Simulation summary

Formula  Space group  Case  Theory  Share of the lattice thermal conductivity that is tunnelling between modes at 300 K by the Boltzmann equation in a learned potential [%]  Share of the heat-carrying phonons' scattering that is by four-phonon collisions at 300 K by the Boltzmann equation in a learned potential [%]  Free path beyond which half of the heat is carried at 300 K by the Boltzmann equation in a learned potential [nm]  Lattice thermal conductivity along a at 300 K by the Boltzmann equation in a learned potential [W/(m K)]  Lattice thermal conductivity along b at 300 K by the Boltzmann equation in a learned potential [W/(m K)]  Lattice thermal conductivity along c at 300 K by the Boltzmann equation in a learned potential [W/(m K)]  measured
BeZrN2  I-42d  temperature: 300  Boltzmann equation in PET-MAD, on a structure that the potential relaxed and DFT didn't  5.40  2.7  13.5  6.15  6.15  5.54  -
SnGeSe4  P4122  temperature: 300  Boltzmann equation in PET-MAD, on a structure that the potential relaxed and DFT didn't  13.00  4.0  47.8  2.07  2.07  2.25  -
SrCr2VO6  Cmc21  temperature: 300  Boltzmann equation in PET-OMat, on a structure that the potential relaxed and DFT didn't  7.24  4.5  11.2  8.94  8.26  2.80  -
Rb3YBi2  Ibam  temperature: 300  Boltzmann equation in PET-MAD, on a structure that the potential relaxed and DFT didn't  10.71  18.5  14.5  0.49  0.41  0.85  -
TlCuO (thallium copper oxide)  C2/c  temperature: 300  Boltzmann equation in PET-MAD, on a structure that the potential relaxed and DFT didn't  27.28  21.4  3.4  0.51  0.36  0.88  -
Al₄CON₂  I4̄2m  temperature: 300  Boltzmann equation in PET-MAD, on a structure that the potential relaxed and DFT didn't  0.36  3.4  79.4  89.88  89.88  84.86  -
SrThV2O8  I-4  temperature: 300  Boltzmann equation in PET-MAD, on a structure that the potential relaxed and DFT didn't  7.30  4.2  26.5  4.65  4.65  3.27  -
barium nickelate  P6₃/mmc  temperature: 300  Boltzmann equation in PET-MAD, on a structure that the potential relaxed and DFT didn't  0.80  11.1  26.2  3.19  3.19  43.35  -
HfMnSiO₆  P312  temperature: 300  Boltzmann equation in PET-OMat, on a structure that the potential relaxed and DFT didn't  1.80  3.4  62.9  15.25  15.25  13.77  -
In₂BaCsP₃O₁₂  P2₁3  temperature: 300  Boltzmann equation in PET-MAD, on a structure that the potential relaxed and DFT didn't  53.16  18.0  21.0  0.93  0.93  0.93  -
HfYCON₃  P3̄m1  temperature: 300  Boltzmann equation in PET-MAD, on a structure that the potential relaxed and DFT didn't  8.19  16.1  16.2  5.32  5.32  2.48  -
LiLuZnP₂ (lithium lutetium zinc phosphide)  P3m1  temperature: 300  Boltzmann equation in PET-MAD, on a structure that the potential relaxed and DFT didn't  1.05  8.3  77.9  8.41  8.41  6.53  -
cadmium tetraphosphide  P2₁/c  temperature: 300  Boltzmann equation in PET-MAD, on a structure that the potential relaxed and DFT didn't  11.13  13.3  3.0  0.86  1.50  1.23  -
titanium orthosilicate  I4₁/amd  temperature: 300  Boltzmann equation in PET-MAD, on a structure that the potential relaxed and DFT didn't  7.77  7.5  12.1  10.28  10.28  10.16  -
copper indium diselenide  I4̄2d  temperature: 300  Boltzmann equation in PET-MAD, on a structure that the potential relaxed and DFT didn't  2.00  21.0  172.6  6.08  6.08  5.76  thermal conductivity 9 W/(m K) (chalcopyrite), thermal conductivity 5 W/(m K) (polycrystal, 295 K, less the electrons' part, laser flash)
Cs₃NaHf₂O₆ (cesium sodium hafnium oxide)  Ima2  temperature: 300  Boltzmann equation in PET-MAD, on a structure that the potential relaxed and DFT didn't  39.00  12.0  2.0  1.36  0.57  0.43  -
GeNb₂TeO₁₀  P1  temperature: 300  Boltzmann equation in PET-MAD, on a structure that the potential relaxed and DFT didn't  3.00  3.0  44.1  9.40  12.43  7.37  -
Pb8Cu2O9  P1  temperature: 300  Boltzmann equation in PET-MAD, on a structure that the potential relaxed and DFT didn't  48.02  16.6  4.4  0.85  0.30  0.54  -
Rb₃InBiAs (rubidium indium bismuth arsenide)  Ima2  temperature: 300  Boltzmann equation in PET-MAD, on a structure that the potential relaxed and DFT didn't  28.41  24.4  5.7  0.41  0.22  0.25  -
RbBaBi  Pnma  temperature: 300  Boltzmann equation in PET-MAD, on a structure that the potential relaxed and DFT didn't  9.52  10.2  12.8  0.56  0.80  0.75  -
NpTi₂O₆ (neptunium titanium oxide)  C2/m  temperature: 300  Boltzmann equation in PET-OMat, on a structure that the potential relaxed and DFT didn't  12.00  10.0  40.4  3.60  5.62  3.61  -
Cd₂Pt₃O₈ (cadmium platinum oxide)  R3̄m  temperature: 300  Boltzmann equation in PET-MAD, on a structure that the potential relaxed and DFT didn't  1.64  5.0  65.8  19.60  19.60  8.89  -
CdAl₂SnSb₄ (cadmium aluminum tin antimonide)  I4̄  temperature: 300  Boltzmann equation in PET-MAD, on a structure that the potential relaxed and DFT didn't  0.49  15.1  396.0  11.48  11.48  9.72  -
K₂BaTiO₄ (potassium barium titanium oxide)  Pnma  temperature: 300  Boltzmann equation in PET-MAD, on a structure that the potential relaxed and DFT didn't  19.01  5.9  8.5  1.47  3.34  1.16  -